Simulation summary

[PET-OMat-S (machine-learned potential)] CoNi2Cu3Al6 [Pm], +3% biaxial strain in the (001) plane: volume = 12.9 Å³/atom
[r2SCAN+SOC] C4H12I4N2 [P-1]: calculated band gap = 1.78 eV
[HSE12s+SOC] Ta2AuNiCu2In2 [P-4m2]: volume = 15.9 Å³/atom
[r²SCAN] BaV3O8 [C2/m], +2% biaxial strain in the (001) plane: density of states within about 0.4 eV of the Fermi level = 0.170 states/eV per atom, spin polarisation near the Fermi level = 98.30 %, largest spin moment on one atom = 0.908 μB, energy relative to the unstrained cell = 3.731 meV/atom, mean in-plane stress, positive in tension = 2.117 GPa
[HSE06] Eu2Zn7Al [P-4m2], +2% uniaxial strain along [110]: calculated band gap = 0.00 eV
[r²SCAN] TiNbCo3Al3 [Pmm2], on the lattice of TiNbRu3Al3: mean distance to the nearest neighbour = 2.598 Å, mean distance from the Co site to its 14 nearest neighbours = 2.847 Å
[HSE06] Pb2CdSn3S6 [C2/m]: onset of strong absorption (10 per μm) = 1.602 eV, reflectance at 589 nm = 50.46 %, refractive index at 589 nm = 5.325, extinction coefficient at 589 nm = 1.729, refractive index at 193 nm = 1.010, extinction coefficient at 193 nm = 1.929
[HSE03] MgZn2HgSe4 [C2]: calculated band gap = 1.69 eV
[rev-vdW-DF2] V2NbIr3 [P4/mmm]: density of states within about 0.2 eV of the Fermi level = 1.033 states/eV per atom
[RPA@r2SCAN] AgSbTe2 [Amm2] (remark: doubtful: it includes the strain energy of another functional's geometry): formation energy = 0.04 eV/atom; vs measured: AgSbTe2 (Fm-3m): formation enthalpy -44.5 kJ/mol (298 K, EMF)
[SevenNet-0 (machine-learned potential)] Pd2Si [P-62m], +1.5% uniaxial strain along [11-20] (remark: doubtful: it relaxed to a cell whose proportions differ from the given one's by over 8%): energy relative to the unstrained cell = 0.554 meV/atom, uniaxial stress, positive in tension = 0.812 GPa
[HSE06] KCN5O2 [Cc], -1.5% biaxial strain in the (001) plane: longest distance from C to its first shell of neighbours = 1.422 Å, strain normal to the (001) plane = 1.536 %
[SOGGA] Ba4AsI5 [Immm]: formation energy = -1.77 eV/atom
[LDA] CoNi [P-3m1] (remark: doubtful: it includes the strain energy of another functional's geometry): formation energy = 0.01 eV/atom
[PET-OMat-S (machine-learned potential)] Ca2PdGa3Al4 [P-4m2]: lowest optical phonon at the zone centre (negative if imaginary) = 51.13 cm⁻¹
[r²SCAN] Y2Si2O7 [Fd-3m], +1% uniaxial strain along [110] (remark: doubtful): mean electron effective mass = 1.37 m_e
[r2SCAN+rVV10] NiNb2O6 [P4_2/mnm]: volume = 11.2 Å³/atom; vs measured: NiNb2O6 (Pbcn): volume 11.09 Å³/atom (diffraction)
[PBEsol] MnB4 [Immm], +2.4% biaxial strain in the (100) plane: density of states within about 0.2 eV of the Fermi level = 0.175 states/eV per atom, spin polarisation near the Fermi level = -1.55 %, largest spin moment on one atom = 0.533 μB, energy relative to the unstrained cell = 19.19 meV/atom, mean in-plane stress, positive in tension = 17.12 GPa
[optB88-vdW] CoIr [P3m1]: density of states within about 0.2 eV of the Fermi level = 1.083 states/eV per atom, mean Fermi velocity = 3.505 10⁵ m/s, spin polarisation near the Fermi level = -20.49 %, largest spin moment on one atom = 1.522 μB
[PBEsol] Na2MgGeS4 [I-42m]: bulk modulus = 35 GPa
[rVV10] C14H4Br6N4 [P-1] (remark: doubtful): hole mass (harmonic mean over directions) = 2.110 m_e
[r²SCAN] SrRuO3 [P63mc], at 15 GPa: change in volume = -13.33 %
[PET-OMat-S (machine-learned potential)] Mo2Pd2GeSi [Pmc2_1] (remark: without LO-TO splitting): highest zone-center phonon frequency = 377 cm-1
[GFN1-xTB (tight binding)] MoPd7 [I4/mmm]: volume = 16.1 Å³/atom
[BEEF-vdW] Rb3TaTe4 [I-43m]: volume = 45.6 Å³/atom
[r²SCAN] Hf2TiGeO8 [Cmmm]: mean electron effective mass = 1.12 m_e
[LAK] TiCoSi [Pnma], -1% uniaxial strain along [100]: density of states within about 0.4 eV of the Fermi level = 0.692 states/eV per atom
[LDA] Mg5Pt3 [Cmmm]: density of states within about 0.2 eV of the Fermi level = 0.317 states/eV per atom
[PBEsol] Cd3PbSeTe3 [P3m1] (remark: without LO-TO splitting): highest zone-center phonon frequency = 170 cm-1
[HSE12+SOC] Ti4Ir2Si3Ge [Cm] (remark: doubtful: it includes the strain energy of another functional's geometry): energy relative to the Amm2 order = -1.162 meV/atom
[HSE06] LiSb3O4Cl2 [Amm2]: formation energy = -1.35 eV/atom
[LDA] Sc2Ag2Cu2InGa [P-4m2]: density of states within about 0.2 eV of the Fermi level = 0.361 states/eV per atom